DFT results

Formula; Symmetry; System; Theory; Remark; E_vac − E_VBM [eV]; expt.
alpha-SnS; Pnma; nanosheet, 3 monolayers; HSE06@PBE; -; 4.57; SnS (Pnma): ionisation energy = 4.71 eV (single crystal, 300 K, XPS)
(001) B-Ta2O5 surface; -; 5.4 Å slab; GGA-PBEsol; -; 7.52; -
(001) monoclinic ZrO2 surface; P21/c; 5.3 Å slab; rSCAN; -; 7.43; -
TiSiO4; Cmmm; (100) surface, 12.6 Å film; GGA-PBE; -; 7.57; -
AlB2P3; P3m1; (11-20) surface, 6.8 Å film; HSEsol; -; 5.85; -
alpha-PbF2; Pnma; (010) surface, 7.7 Å film; GGA-PBE; -; 6.79; -
(010) Ga2AlAs3 surface; Imm2; 12.2 Å slab; LDA; -; 5.30; -
(010) InGaAlAs3 surface; Imm2; 6.2 Å slab; GGA-PBE; -; 5.00; -
In3As2Sb; P3m1; (11-20) surface, 4.4 Å film; GGA-PBEsol; -; 5.01; -
(010) BaNCSCl surface; P21/m; 4.6 Å slab; r²SCAN; -; 6.71; -
(100) In2S2Se surface; C2; 19.8 Å slab; r2SCAN+D3(BJ); -; 6.22; -
MoSeS; C2/m; nanosheet, 2 monolayers; r²SCAN; -; 5.39; -
SrCa2F6; -; (110) surface slab, approximately 10 Å thick, {111} in cubic notation, with bromine replacing the outermost fluorine; r²SCAN; -; 7.95; -
LiGaAsI; R3m; (11-20) surface, 12.4 Å film; LDA; -; 5.24; -
(110) AgO4I surface; I-42m; 14.7 Å slab; r²SCAN; -; 6.94; -
(0001) beta-Sn3N4 surface; P63/m; 8.6 Å slab; HSE06; doubtful: the cell's symmetry or starting geometry may have kept it from a lower structure; 6.45; Sn3N4 (Fd-3m): ionisation energy = 5.9 eV (film)
BP; P63/mmc; nanosheet, 3 monolayers; rev-vdW-DF2; -; 5.32; -
(010) Al2GaP2As surface; Imm2; 17.6 Å slab; GGA-PBEsol; -; 5.31; -
(010) InGa2As3 surface; Cmc21; 3.5 Å slab; GGA-PBEsol; -; 5.21; -
SnBi2Te4; -; nanosheet; GGA-PBEsol; -; 5.07; -
GeBi2Te4; R-3m; sheet, 1 layer; HSE06; -; 5.50; -
(100) monoclinic AlGaO3 surface; C2/m; 5.9 Å slab; HSE06@PBE; -; 8.55; -
(110) zinc blende AlN surface; -; 4.6 Å slab; GGA-PBE; -; 5.16; AlN (P63mc): ionisation energy = 9.5 eV (air-exposed epitaxial film, unchanged after sputter and anneal, synchrotron ARUPS)
MgO; -; (001) film, about 8 Å thick, with Zn for the outermost Mg; LDA; -; 5.25; -